Computed values

Cu3Ga in P63/mmc by PW91 -> DOS within ~0.2 eV of EF 0.295 states/eV per atom
NiCuAl in P3m1 by PET-OMat-S (machine-learned potential) -> heat of formation -0.15 eV per atom
Sc4In3N7 in Cm, no. 8, neutral point defect Sc_In (site 3 of 3), 42-atom supercell, elemental reference states by PBE (remark: doubtful: it includes the strain energy of another functional's geometry) -> formation energy -4.54 eV
WMoO6 in Amm2 by SCAN -> calculated VBM–CBM gap 0.42 eV
ilmenite magnesium metatitanate by PBE -> static relative permittivity 19.8; vs observed: static permittivity = 16 (ceramic, at 1 MHz)
2H-Si0.5Ge0.5, (10-10) surface plane, H-passivated thin film, t = 10.3 Å by PBE0@PBE -> ionisation energy 5.10 eV
WMo3Se4Te4 in P-6m2, no. 187 by PBE (remark: doubtful: it includes the strain energy of another functional's geometry) -> heat of formation -0.40 eV per atom
ScAg2Al in Fm-3m, no. 225 by MACE-MPA-0 (machine-learned potential) -> volume per atom 18.1 Å3/atom; vs observed: volume = 17.68 Å³/atom (diffraction)
Al2InGaO6 in P-3m1, no. 164, (10-10) surface plane, 8.2 Å thick film by LDA -> mean nearest-neighbor separation 1.869 angstrom, height difference between the highest and lowest nuclei in the film 7.662 angstrom, shortest interatomic distance 1.718 angstrom
Fe2CoNi in I4/mmm, (100) surface, 5.5 Å film by PBE -> specific surface energy 2.38 J m⁻²
SnGePI in Pmn2_1, no. 31 by rev-vdW-DF2 -> volume per atom 27.7 Å3/atom
ordered Hg0.5Zn0.5S in R3m, no. 160, point defect Cu_Zn, 1 out of 7 by r2SCAN -> lattice parameter a 3.955 angstrom, lattice parameter c 19.87 angstrom, doped-site bond distance d_avg, averaged over the 4 nearest neighbours 2.326 angstrom, relative variation of the volume per atom -1.087 %